DFT results

| Formula | Symmetry | System | Theory | Remark | Result | measured |
|---|---|---|---|---|---|---|
| monoclinic Mg2SnZnSe4 (magnesium tin zinc selenide) | #12 | - | GW (G₀W₀@r2SCAN) | - | calculated minimum direct energy gap 2.034 eV | - |
| BiSbTe2O7 | C2/c | - | MACE-MPA-0 (machine-learned potential) | - | frequency of the highest optical mode at Γ in the computed cell 693.2 cm⁻¹; relative energy vs. C2 ordering 4.863 meV per atom | - |
| orthorhombic BaSrMg2Ag2 intermetallic | #42 | - | MVS | - | electronic density of states near the Fermi level (within about 0.4 eV) 0.622 states/eV per atom | - |
| MnRh2Ga4 | P4/mmm | - | HSE06 hybrid DFT | - | electronic density of states near the Fermi level (within about 0.4 eV) 0.343 states/eV per atom; maximum atom-resolved spin moment 4.018 μ_B | - |
| CsLiTeBr4Cl2 | C2 | - | optB88-vdW | - | me* 2.28 m_0 | - |
| V2CrN | P63/mmc | - | HSE06 hybrid DFT | - | calculated VBM–CBM gap 0.0 eV | - |
| triclinic CH7F5N6O2S | #2 | - | mBEEF | doubtful | hole effective mass (harmonic mean over directions) 6.942 m_0 | - |
| orthorhombic Mo2VReTe8 (molybdenum vanadium rhenium telluride) | #44 | - | DFT-LDA | - | calculated VBM–CBM gap 0.4 eV | - |
| triclinic C6H28N6S6Pb2 | #2 | - | GGA-PBEsol | - | calculated minimum direct energy gap 1.807 eV | - |
| tetragonal Y2Ni3MnGe4 (yttrium nickel manganese germanide) | #115 | - | GGA-PBEsol | - | ΔEf -0.7 eV/atom | - |
| monoclinic Cd3SnSSe3 | #8 | - | MACE-MPA-0 (machine-learned potential) | - | bulk modulus B0 55 GPa | - |
| C40 TaSi2 | #181 | (0001) in-plane biaxial strain of +0.75% | CHGNet 0.3.0 (machine-learned potential) | - | volume per atom 15 Å³/atom | unstrained TaSi2 (P6422): volume 14.47 Å³/atom (diffraction) |
| As4Te5 | P21/m | at 1 GPa | rev-vdW-DF2 | doubtful: the gap is so narrow that the bands may be crossed or inverted | calculated minimum direct energy gap 0.455 eV | - |
| orthorhombic C3H20N4Te10 | #42 | - | B1WC | - | calculated VBM–CBM gap 1.3 eV | - |
| CaIr2In2 | I4/mmm | +3% uniaxial strain along [001] | TPSS | - | volume per atom 22 Å³/atom | - |
| Bi3SbV4O16 | P2 | -0.8% biaxial strain in the (100) plane | HSE06 hybrid DFT | - | calculated VBM–CBM gap 3.0 eV | - |
| rhombohedral ZnAs2Te | #160 | - | PBE0 | - | calculated VBM–CBM gap 1.5 eV | - |
| monoclinic CuAgSiSSe2 | #4 | - | r2SCAN meta-GGA | - | ΔEf -0.4 eV/atom | - |
| orthorhombic TiSiC2 | #25 | constrained to the PbSiC2 lattice | DFT-LDA | - | electronic density of states near the Fermi level (within about 0.2 eV) 0.692 states/eV per atom | - |
| rhombohedral RbKCl2F12 | #148 | - | HSE06 hybrid DFT | - | unit cell dimension a 7.658 Å; lattice parameter c 14.80 Å; mass per unit volume 2.807 g/cm3; avg. NN distance rNN 1.923 Å; minimum first-shell distance around F 1.771 Å; d_max from F to its first coordination shell 1.772 Å | - |
| Ag3Ge | P63/mmc | - | r2SCAN meta-GGA | - | calculated VBM–CBM gap 0.0 eV | - |
| hexagonal Nb2Cu intermetallic | #194 | - | GGA-PBEsol | - | volume per atom 16 Å³/atom | - |
| cubic TiMnFePt intermetallic | #216 | +2.25% equibiaxial strain in (001), other strain components zero | MACE-MPA-0 (machine-learned potential) | - | strain energy 15.01 meV per atom; ⟨σ∥⟩ (tension positive) 7.095 GPa | - |
| trigonal Sr3Ag2Zn2Sb4 (strontium silver zinc antimonide) | #164 | under +6.75% shear between [1-100] and [0001] | BLYP | - | calculated VBM–CBM gap 0.0 eV | - |